{"formula": "cubic YCsRb2F6", "sg": "Fm-3m, #225", "xc": "r2SCAN", "formation energy [eV per atom]": -3.49}
{"formula": "tetragonal HfAg2Br5I", "sg": "I4mm, #107", "xc": "rev-vdW-DF2", "formation energy [eV per atom]": -0.95}
{"formula": "tetragonal Au2La3", "sg": "I4/mmm, #139", "xc": "PBEsol", "volume [Å³ per atom]": 27.0}
{"formula": "Ta16AlGa", "sg": "C2/m", "case": "at 2.5 GPa", "xc": "r2SCAN", "volume [Å³ per atom]": 17.6}
{"formula": "CsSbTe2", "sg": "R3m", "case": "+2.4% shear strain between [0001] and [11-20]", "xc": "LDA", "mean electron effective mass [electron masses]": 0.14}
{"formula": "tetragonal Mn3Ru5", "sg": "I4/mmm, #139", "xc": "PBEsol+DMFT", "remark": "not the ground state", "largest lasting moment of a d shell in the paramagnet [μB]": 1.720, "largest instantaneous moment of a d shell [μB]": 2.630, "mass enhancement of the quasiparticles": 2.316}
{"formula": "tetragonal Al2PAs", "sg": "P4/mmm, #123", "xc": "GFN1-xTB (tight binding)", "shear modulus (Hill average) [GPa]": 37.53, "Young's modulus (Hill average) [GPa]": 98.73, "elastic constant C11 [GPa]": 135.6, "elastic constant C12 [GPa]": 83.85, "elastic constant C13 [GPa]": 43.23, "elastic constant C33 [GPa]": 190.8}
{"formula": "cubic AlFeRuRe", "sg": "F-43m, #216", "xc": "PBEsol", "formation energy [eV per atom]": -0.10}
{"formula": "MgGa2SiO6", "sg": "R3", "xc": "HLE17", "mean electron effective mass [electron masses]": 0.37}
{"formula": "rhombohedral Cr2VW2N5", "sg": "R3m, #160", "xc": "PBEsol", "remark": "doubtful", "volume [Å³ per atom]": 9.1}
{"formula": "Zn2PN3", "sg": "Cmc21", "case": "-1% biaxial strain in the (001) plane", "xc": "DSH", "theoretical band gap [eV]": 4.71, "experimental value": "unstrained Zn2PN3 (Cmc21): band gap 3.8 eV (powder, 295 K, diffuse reflectance)"}
{"formula": "trigonal Hg3MgSeTe3", "sg": "P3m1, #156", "xc": "PET-MAD-S 1.6 (machine-learned potential)", "elastic constant C44 [GPa]": 9.08, "Poisson's ratio (Hill average)": 0.367, "longitudinal speed of sound in a polycrystal [km/s]": 2.846, "transverse speed of sound in a polycrystal [km/s]": 1.305, "elastic Debye temperature [K]": 135.5}
{"formula": "cubic AlNi4U", "sg": "F-43m, #216", "case": "(001) plane strained biaxially by +1%", "xc": "PBEsol", "density of states within about 0.2 eV of the Fermi level [states/eV per atom]": 1.496, "energy relative to the unstrained cell [meV/atom]": 1.831, "mean in-plane stress, positive in tension [GPa]": 2.171}
{"formula": "C14H10Br4FeS9", "sg": "P-1", "case": "at 2 GPa", "xc": "r2SCAN0", "net magnetic moment [μB per atom]": 0.13}
{"formula": "cubic InFeRuTa", "sg": "F-43m, #216", "xc": "AM05", "elastic constant C44 [GPa]": 119.1, "Poisson's ratio (Hill average)": 0.294, "longitudinal speed of sound in a polycrystal [km/s]": 5.469, "transverse speed of sound in a polycrystal [km/s]": 2.952, "elastic Debye temperature [K]": 399.9}
{"formula": "tetragonal Au2Nb3", "sg": "I4/mmm, #139", "xc": "r2SCAN", "elastic constant C33 [GPa]": 285.7, "elastic constant C44 [GPa]": 53.32, "Poisson's ratio (Hill average)": 0.354, "longitudinal speed of sound in a polycrystal [km/s]": 4.597, "transverse speed of sound in a polycrystal [km/s]": 2.188, "elastic Debye temperature [K]": 281.2}
{"formula": "HfAlNbN3", "sg": "P3m1", "xc": "WC", "density of states within about 0.4 eV of the Fermi level [states/eV per atom]": 0.210}
{"formula": "tetragonal AlNaS2", "sg": "I-42d, #122", "xc": "r2SCAN", "formation energy [eV per atom]": -1.43}
{"formula": "orthorhombic Ni2Co3Fe", "sg": "Amm2, #38", "xc": "PET-OMat-S (machine-learned potential)", "lowest optical phonon at the zone centre (negative if imaginary) [cm⁻¹]": 120.4}
{"formula": "orthorhombic PbPdS", "sg": "Pca21, #29", "xc": "PBEsol", "lowest optical phonon at the zone centre (negative if imaginary) [cm⁻¹]": 55.73}
{"formula": "trigonal Hf2Al2BaO8", "sg": "P-3, #147", "xc": "PBEsol", "remark": "without LO-TO splitting", "highest zone-center phonon frequency [cm⁻¹]": 972}
{"formula": "rhombohedral Al5In2As6P", "sg": "R3m, #160", "xc": "MACE-MPA-0 (machine-learned potential)", "elastic constant C44 [GPa]": 25.06, "Poisson's ratio (Hill average)": 0.320, "Vickers hardness (empirical estimate) [GPa]": 4.498, "longitudinal speed of sound in a polycrystal [km/s]": 5.258, "transverse speed of sound in a polycrystal [km/s]": 2.703, "elastic Debye temperature [K]": 309.9}
{"formula": "tetragonal Ni5Fe", "sg": "P4/mmm, #123", "xc": "r2SCAN", "density of states within about 0.2 eV of the Fermi level [states/eV per atom]": 0.949, "spin polarisation near the Fermi level [%]": -69.83, "largest spin moment on one atom [μB]": 2.878}
{"formula": "rhombohedral Ni2SSe2", "sg": "R-3m, #166", "case": "external pressure of 6 GPa", "xc": "HSE06", "density of states within about 0.2 eV of the Fermi level [states/eV per atom]": 0.430}
{"formula": "rhombohedral AlCu2Ca", "sg": "R-3m, #166", "case": "lattice parameters set to BaCu2Al values", "xc": "SevenNet-l3i5 (machine-learned potential)", "bulk modulus [GPa]": 26}
{"formula": "monoclinic Pb2Sr3Ba3SbGe3", "sg": "C2, #5", "case": "(010) plane strained biaxially by +2%", "xc": "PBEsol", "volume [Å³ per atom]": 34.3}
{"formula": "tetragonal In2HgPt3", "sg": "P4/mmm, #123", "case": "(001) plane strained biaxially by +4.5%", "xc": "BEEF-vdW", "remark": "doubtful: it relaxed to a cell whose proportions differ from the given one's by over 8%", "volume [Å³ per atom]": 18.7}
{"formula": "monoclinic BaSiSe3", "sg": "C2/m, #12", "xc": "EV93", "mean electronic relative permittivity": 5.304, "long-wavelength refractive index (mean over directions)": 2.303}
{"formula": "MnAgTl2Te4", "sg": "I-42m", "xc": "PBEsol", "net magnetic moment [μB per atom]": 0.50}
{"formula": "chalcopyrite ZnSnP2", "sg": "I-42d", "case": "-1% biaxial strain in the (001) plane", "xc": "r2SCAN", "volume [Å³ per atom]": 22.3}
{"formula": "monoclinic C4H6N2Se3", "sg": "P21/c, #14", "case": "lattice parameters set to C4H6N2S3 values", "xc": "HSE12", "mean electron effective mass [electron masses]": 1.95}
{"formula": "SrO2", "sg": "C2/c", "xc": "PBEsol", "remark": "doubtful: the differences between the cells may be largely numerical noise or rounding", "hole mass (harmonic mean over directions) [m_e]": 1.642}